| Crystal | Symmetry | Case | Theory | Theoretical band gap [eV] | measured |
|---|---|---|---|---|---|
| magnesium telluride | No. 166 | -2% uniaxial strain along [11-20] | DFT-LDA | 1.9 | unstrained MgTe (phase not stated): band gap 3.5 eV (approximate) |
| strontium aluminum phosphide (SrAl2P2) | No. 166 | on the lattice of SrIn2P2 | DFT (PBEsol) | 0.3 | - |
| SrBaN6Cl2 | No. 6 | - | N12 | 4.3 | - |
| Hf3ZrSn2 | P-4m2 | - | vdW-DF-cx | 0.0 | - |
| VHf2Se4Te2 | No. 156 | - | HSE06 hybrid DFT | 0.0 | - |
| nickel silver telluride (NiAgTe) | No. 129 | - | r2SCAN meta-GGA | 0.0 | - |
| Al3NiRhIrZr3 | No. 174 | - | LDA (VWN) | 0.0 | - |
| AlBN2 | P3m1 | -0.5% biaxial strain in the (0001) plane | HSEsol | 5.4 | - |
| InGa3P3Sb | Pm | +4.5% shear strain between [010] and [100] | PBE0 | 1.2 | - |
| Ta-Nb-Au compound Ta2NbAu | No. 123 | - | TM | 0.0 | - |
| RbAlPH | P63mc | - | WC | 2.1 | - |
| In3ZnPTeSe3 | No. 1 | - | HSE06 hybrid DFT | 1.6 | - |
| InAgSe2O8 | No. 12 | - | MS2 | 1.2 | - |
| Bi2O3 | P-421c | - | HSE06 hybrid DFT | 2.7 | band gap 2.58 eV (β, indirect) |
| Zn2Rb2PAs | No. 187 | on the lattice of K2Zn2PAs | MS2 | 1.0 | - |
| Ta4GeC2P | P-6m2 | - | LAK | 0.0 | - |
| Sc2O2BrI | No. 99 | - | MS1 | 2.6 | - |
| copper mercury lead sulfide (Cu2HgPbS4) | No. 121 | at 4 GPa | WC | 0.0 | - |
| ordered MgGe0.5Sn0.5 | No. 139 | - | DFT-LDA | 0.0 | - |
| barium strontium lutetium selenide (BaSrLu2Se6) | No. 8 | on the lattice of BaSrSc2Se6 | optB88-vdW | 1.9 | - |
| Co-Al compound CoAl5 | No. 140 | - | HSE06 hybrid DFT | 0.0 | - |
| niobium zinc aluminum nitride (Nb4ZnAlN2) | No. 187 | - | HSE06 hybrid DFT | 0.0 | - |
| wurtzite beryllia | No. 186 | -1.5% biaxial strain in the (11-20) plane | TASK | 10.1 | unstrained BeO (P63mc): band gap 10.6 eV |
| barium bismuth niobium oxide (Ba2BiNbO6) | No. 12 | +0.8% uniaxial strain along [001] | HSE06 hybrid DFT | 3.1 | Ba2BiNbO6 (double perovskite, R-3): band gap 2.8 eV (film, 300 K, UV-vis-NIR absorption) |
| NbCr2C2N | Amm2 | - | DFT-LDA | 0.0 | - |
| 3R-copper(I) aluminate | - | -0.8% uniaxial strain along [11-20] | TASK | 2.7 | - |
| Ca-Cu-In compound CaCu2In | No. 225 | - | HISS+SOC | 0.0 | - |
| cadmium mercury zinc selenide (Cd3Hg2Zn2Se7) | No. 160 | - | HISS | 1.2 | - |
| iron hemiboride | No. 12 | - | HSE06 hybrid DFT | 0.0 | Fe2B (I4/mcm): band gap 0 eV (a metal, no gap) |
| indium arsenide (In2As) | No. 194 | - | HSE06 hybrid DFT | 0.0 | - |
| delafossite copper indium oxide | - | -1.5% uniaxial strain along [11-20] | HISS | 2.7 | - |
| hafnium tin oxide (HfSn3O8) | No. 47 | - | HSE06 hybrid DFT | 3.4 | - |